Calculated properties

* Cu₃La₄Ge (Pmm2): HISS density of states N(E) averaged over approximately EF ± 0.4 eV 0.811 states/eV per atom
* L10 PdPt: PBEsol+DMFT largest persistent d-electron local moment in the paramagnet 0.088 μ_B, largest instantaneous d-shell magnetic moment 0.766 μ_B, m*/m_band 1.069
* SrAg2Te2 (P-3m1): hybrid DFT (HSE06) frequency of the lowest Γ-point optical mode (negative values denote imaginary frequencies) 36.98 cm-1
* SnCo₂Mn (P4/mmm): hybrid DFT (HSE06) calculated band gap 0.00 eV
* ZrS₂ (C2/m): r²SCAN+D3(BJ) mean atomic volume 22.6 Å3/atom
* PbSn₃Si₂ (Imm2): DFT (r2SCAN) formation energy from the elements 0.20 eV/atom
* ZnMg₆O₇ (R-3m): rigid-ion Morse (force field) (remark: without LO-TO splitting) highest Γ-point phonon frequency 721 cm-1
* Al₂LaYSi₂ (P-3m1): DFT-PBEsol (remark: doubtful) bare in-plane plasma frequency ωp,ab 2.659 eV
* CaLiP (P6₃/mmc): PBEsol+D3 formation energy from the elements -1.14 eV/atom
* ScInN2 (P4/nmm), +0.75% biaxial strain in the (001) plane: SevenNet-0 (machine-learned potential) mean atomic volume 12.3 Å3/atom
* SnTiZnMgO₆ (R3): MACE-MPA-0 (machine-learned potential) G_Hill 53.71 GPa, polycrystalline Young's modulus (Hill) 140.3 GPa, elastic constant C11 246.1 GPa, elastic constant C12 103.2 GPa, elastic constant C13 51.80 GPa, elastic constant C33 198.6 GPa
* rhombohedral BiBa₂SbO₆, at 2 GPa: DFT (LDA) mean atomic volume 14.9 Å3/atom; vs measured: BiBa2SbO6 (R-3) at ambient pressure: volume 15.66 Å³/atom (diffraction)
* HfTiCN (P4mm): MACE-MPA-0 (machine-learned potential) mean atomic volume 11.1 Å3/atom
* AlGa₄AgTe₈ (P-42m): r²SCAN+SOC formation energy from the elements -0.40 eV/atom
* AuAgPt₂ (P2/m): hybrid DFT (HSE06) frequency of the lowest Γ-point optical mode (negative values denote imaginary frequencies) 65.15 cm-1
* RuKF₆ (R-3): HISS calculated band gap 5.09 eV